Simulation summary

According to PBE+rVV10L, CoNi$_{3}$Ge$_{2}$Si$_{2}$ in Pm (+1.5% (001) biaxial strain) has a theoretical band gap of 0.0 eV.

According to Stillinger-Weber (force field), CdHgS2 in P3m1 (P3m1 order with 17% unlike pairs) has a volume of 25 Å³ per atom.

At the DFT (PBEsol) level, InGe in I-4m2 shows a volume of 22 Å³ per atom.

According to DFT (PBEsol), pretulite (ScPO$_{4}$) ([110] axis strained uniaxially by -0.75%) has a static dielectric constant of 11.

At the revTPSS level, ZrSnSe$_{4}$ in Cmmm shows a density of states within about 0.2 eV of the Fermi level of 0.166 states/eV per atom.

According to DFT (PBEsol), B3 BeSe has a bulk modulus of 79 GPa. Experiment gives BeSe (F-43m) a bulk modulus of 92.2 GPa (zinc blende (B3), powder, 300 K).

According to DFT (PBEsol), PtCu$_{2}$Al$_{6}$ in P-3m1 has a theoretical band gap of 0.0 eV.

According to r2SCAN+rVV10, TaSbO5 in I4mm has a volume of 18 Å³ per atom.